First-principles data

formula & space group & case & theory & result & lab value \\
\hline
RuTaAs & F-43m, no. 216 & +3% biaxial strain parallel to (111), zero out-of-plane strain & evGW0@r²SCAN & calculated E$_g$ (direct) 0.891 eV & - \\
CdCs$_2$S$_2$ & Ibam, no. 72 & +1.6% equibiaxial strain in (010) & r²SCAN+D3(BJ)-ATM & calculated E$_g$ (direct) 2.727 eV & - \\
Al$_3$GaAs$_2$PSb & Pm, no. 6 & +1% equibiaxial strain in (001) & M11 & calculated E$_g$ (direct) 4.959 eV & - \\
yttrium sulfide (Y$_2$S$_3$) & Fddd, no. 70 & - & SOGGA11 & calculated E$_g$ (direct) 2.255 eV & Y2S3 (monoclinic, P21/m): band gap = 2.58 eV \\
Al$_4$GaN$_2$P$_3$ & I-4m2, no. 119 & -2.4% equibiaxial strain in (001) & HLE17 & calculated E$_g$ (direct) 0.337 eV & - \\
InAl$_3$PAsSb$_2$ & Amm2, no. 38 & - & HSE06 & calculated E$_g$ (direct) 1.139 eV; directionally averaged hole effective mass (harmonic mean) 0.213 m_e & - \\
Cd$_2$Pb$_3$S$_5$ & R-3m, no. 166 & - & LDA (VWN) & calculated E$_g$ (direct) 0.794 eV & - \\
MgTe & P-3m1 & - & HSE06+D3(BJ) & calculated E$_g$ (direct) 2.703 eV & MgTe (F-43m): band gap = 3.6 eV \\
ZrTeS$_4$ & P2/m, no. 10 & - & SOGGA11-X & calculated E$_g$ (direct) 3.069 eV & - \\
Sn$_2$CdBeAs$_4$ & I-4, no. 82 & - & TASK & calculated E$_g$ (direct) 0.890 eV & - \\
monoclinic arsenic triselenide & - & +0.75% equibiaxial strain in (010) & HSE12 & calculated E$_g$ (direct) 2.625 eV & unstrained As2Se3 (phase not stated): smallest direct gap = 2.0 eV (single crystal, 300 K, optical absorption) \\
Zn$_2$CdMg$_5$O$_8$ & P4/mmm, no. 123 & P = 5 GPa & LDA & calculated E$_g$ (direct) 2.755 eV & - \\
ScGaAlN3 & P-3m1 & - & HSE06 & calculated E$_g$ (direct) 2.418 eV & - \\
Hf$_2$N$_2$Se & P6$_3$/mmc, no. 194 & - & HSE06 & calculated E$_g$ (direct) 2.832 eV & - \\
CdSrBa$_2$S$_4$ & P2/m, no. 10 & - & DD-r²SCANH & calculated E$_g$ (direct) 3.515 eV & - \\
KC & P-62m & - & DD-PBE0 & calculated E$_g$ (direct) 6.881 eV & - \\
CaRaSe2 & R-3m & on the lattice of RaPbSe2 & HISS & calculated E$_g$ (direct) 3.602 eV & - \\
Zn$_2$BeMgO$_4$ & P3m1, no. 156 & - & LDA & calculated E$_g$ (direct) 1.775 eV & - \\
RuNbAs & F-43m, no. 216 & - & HSE06 & calculated E$_g$ (direct) 2.547 eV; directionally averaged hole effective mass (harmonic mean) 0.563 m_e; G$_H$ 81.89 GPa; VRH Young's modulus 217.6 GPa; elastic constant C$_{11}$ 301.0 GPa; elastic constant C$_{12}$ 166.9 GPa & - \\
AgCd2AlTe4 & I-42m & at 1.5 GPa & TASK & calculated E$_g$ (direct) 2.261 eV & - \\
HfZrO4 & I-4m2 & +1.5% biaxial strain in the (001) plane & DD-r²SCANH & calculated E$_g$ (direct) 6.781 eV & - \\
LiKCsSb & R3m, no. 160 & - & HSE06 & calculated E$_g$ (direct) 0.662 eV & - \\
Co$_2$SbAsS$_2$ & P2$_1$, no. 4 & under uniaxial strain of +3% in the [001] direction & LDA & calculated E$_g$ (direct) 0.631 eV & - \\
NaI$_2$ & C2/m, no. 12 & - & HSE06 & calculated E$_g$ (direct) 2.939 eV & - \\
La2CF2 & P-3m1 & - & PBEsol+SOC & calculated E$_g$ (direct) 0.702 eV & - \\
HfK$_2$TeO$_6$ & Fm-3m, no. 225 & under uniaxial strain of -1.2% in the [001] direction & r2SCAN & calculated E$_g$ (direct) 3.330 eV & - \\
Al$_5$As$_2$Bi$_3$ & R3m, no. 160 & - & LAK & calculated E$_g$ (direct) 0.187 eV & - \\
K2PtSe2 & Immm & - & DD-PBE0 & calculated E$_g$ (direct) 2.829 eV & - \\
ordered Ge$_{0.125}$Si$_{0.875}$ & Cmm2, no. 35 & - & HSE06 & calculated E$_g$ (direct) 0.952 eV & - \\
Ga2AlB2N5 & Imm2 & at 2 GPa & optB88-vdW & calculated E$_g$ (direct) 3.033 eV & - \\
ordered HfS$_{1.5}$Se$_{0.5}$ & Pm, no. 6 & -2.25% biaxial strain parallel to (100), zero out-of-plane strain & rVV10 & calculated E$_g$ (direct) 0.723 eV & - \\
tetragonal Cl6IrKRb2 & I4/m & - & HSE06 & calculated E$_g$ (direct) 3.635 eV & - \\